First-principles data

cubic IrNaAgKH6 in F-43m
functional: GW (G0W0 from HSE06)
calculated band gap E_g: 4.93 eV

rhombohedral PtCoF6 in R-3, +1.6% biaxial strain in the (10-10) plane, other dimensions held
functional: r2SCAN
maximum spin magnetic moment on a single atom: 2.691 μ_B
strain energy: 2.262 meV atom⁻¹
average in-plane stress (σ_xx + σ_yy)/2 (tensile > 0): 1.786 GPa

tetragonal CuMgP in P4/nmm
functional: OFR2
remark: doubtful: the gap is so narrow that the bands may be inverted
effective mass of electrons: 0.48 m0

4H-Ge in P63/mmc, +1.2% biaxial strain in the (11-20) plane
functional: PBEsol
remark: without LO-TO splitting
highest-frequency Γ mode without LO–TO splitting: 279 1/cm
observed: unstrained Ge (diamond cubic, Fd-3m): highest zone-centre phonon = 300.5 cm⁻¹ (300 K, micro-Raman spectroscopy)

monoclinic SnBr2 in C2/m, -1.5% uniaxial strain along [100]
functional: DD-PBE0+SOC
calculated band gap E_g: 2.60 eV
observed: unstrained SnBr2 (Pnma): band gap = 3.5 eV (single crystal, 300 K, optical absorption)

monoclinic ZnHg3Cd2S6 in Cm
functional: r²SCAN+D4
m_h* (harmonic average over directions): 0.260 m0

orthorhombic LiHSe in Amm2
functional: HSE06
calculated E_g (direct): 3.323 eV

monoclinic InAlCd4Sr2Si2 in C2
functional: r2SCAN
average distance from the Cd site to its first coordination shell: 2.796 angstrom

tetragonal Ni2B in I4/mcm, at 1.5 GPa
functional: PBEsol
density of states within about 0.2 eV of the Fermi energy: 0.603 states/eV per atom

triclinic NbIO4F2 in P1
functional: optB88-vdW
remark: doubtful
m_h* (harmonic average over directions): 2.065 m0

trigonal Zn5S4Te in P3m1, -2% uniaxial strain along [1-100]
functional: r2SCAN
cell volume per atom: 21.1 Å³/atom

Ta2W2Mo in I4mm
functional: AM05
density of states within about 0.2 eV of the Fermi energy: 0.509 states/eV per atom

InAl2As2Sb in P3m1
functional: PBEsol
formation energy per atom: -0.24 eV/atom

Ge3SeTe2 in C2/c
functional: PBEsol
lowest Γ-point phonon frequency excluding acoustic modes (imaginary reported as negative): -89.15 1/cm

orthorhombic In2Rh4NbTa3 in Amm2, +0.8% biaxial strain in the (010) plane
functional: PBEsol
density of states within about 0.2 eV of the Fermi energy: 0.808 states/eV per atom
strain energy: 1.608 meV atom⁻¹
average in-plane stress (σ_xx + σ_yy)/2 (tensile > 0): 2.042 GPa

hexagonal AlCsSi in P63/mmc
functional: PBEsol
arithmetic mean of the Voigt and Reuss shear moduli: 21.93 GPa
Young's modulus (Voigt–Reuss–Hill average): 53.67 GPa
C11: 92.20 GPa
C12: 29.90 GPa
C13: 4.44 GPa
C33: 50.90 GPa

rhombohedral AlInS3 in R3m, +2.25% biaxial strain in the (0001) plane
functional: PET-OMat-S+D3(BJ) (machine-learned potential)
strain energy: 7.834 meV atom⁻¹
average in-plane stress (σ_xx + σ_yy)/2 (tensile > 0): 2.554 GPa

TiTa in P21/m
functional: PBEsol
a: 2.845 angstrom
b: 4.501 angstrom
c lattice constant: 5.424 angstrom
D_calc: 11.09 g/cm^3
mean NN distance: 2.787 angstrom
β angle of the conventional unit cell: 99.35 deg

tetragonal WBaS4 in I41/a
functional: PBE0+SOC
bulk modulus: 30 GPa

BaCa3Zn4Ge4 in C2/m, -2.4% uniaxial strain along [001], other dimensions held
functional: PBEsol
calculated band gap E_g: 0.00 eV

tetragonal AuZrGe2 in P4/mmm
functional: PET-OMAD-S (machine-learned potential)
arithmetic mean of the Voigt and Reuss shear moduli: 31.12 GPa
Young's modulus (Voigt–Reuss–Hill average): 85.97 GPa
C11: 144.2 GPa
C12: 130.9 GPa
C13: 90.13 GPa
C33: 174.2 GPa

rhombohedral Ga4BP4Sb in R3m
functional: PET-OMAD-S (machine-learned potential)
cell volume per atom: 19.7 Å³/atom

Ga5PAsSb3 in Imm2
functional: r2SCAN
lowest Γ-point phonon frequency excluding acoustic modes (imaginary reported as negative): 49.66 1/cm
directionally averaged lattice thermal conductivity κ_L at 300 K: 17.56 W/(m K)
lattice thermal conductivity (κ_xx + κ_yy + κ_zz)/3 at 300 K with one isotope per element: 17.89 W/(m K)

orthorhombic AuKSe in Pnma
functional: r2SCAN
cell volume per atom: 32.7 Å³/atom
observed: AuKSe (Cmcm): volume = 29.27 Å³/atom (diffraction)

tetragonal BSi2As in I-42d
functional: HSEsol+SOC
calculated band gap E_g: 0.52 eV

rhombohedral Al2In2PAs3 in R3m
functional: r2SCAN
formation energy per atom: -0.49 eV/atom

rhombohedral Ge3Sb2SeTe5 in R3m
functional: optB88-vdW
calculated band gap E_g: 0.00 eV

triclinic AlInHg2F4 in P1
functional: PBEsol
remark: doubtful
effective mass of electrons: 0.49 m0

tetragonal SnCdK2S4 in I-4
functional: r²SCAN+D3(BJ)-ATM
lowest Γ-point phonon frequency excluding acoustic modes (imaginary reported as negative): 57.26 1/cm
direction-averaged optical dielectric constant: 4.247
mean long-wavelength refractive index: 2.061
optical birefringence (extraordinary minus ordinary): -0.102

ScAl2Si2 in P-3m1
functional: LAK
formation energy per atom: -0.26 eV/atom

tetragonal Cu2RhW in P4/mmm
functional: PET-MAD-S 1.6 (machine-learned potential)
bulk modulus: 194 GPa

Na3Ir3Se5S in Cm
functional: r²SCAN+SOC
mixing enthalpy with respect to R-3m NaIrS2 and R-3m NaIrSe2: 5.738 meV atom⁻¹